DFT results

According to r2SCAN+rVV10, Cu4Ir8Te15 (P3m1) has a V/N of 23 Å3/atom.
According to r²SCAN, Cs2Pt4Ge3Si (Amm2) has a V/N of 26 Å3/atom.
At the r2SCAN+rVV10 level, delafossite copper gallium oxide (R-3m) shows a V/N of 11 Å3/atom. Measurements on it find a volume of 11.32 Å³/atom (diffraction).
According to r2SCANh, KMg7Zn15GaN16 (P3m1) has a V/N of 11 Å3/atom.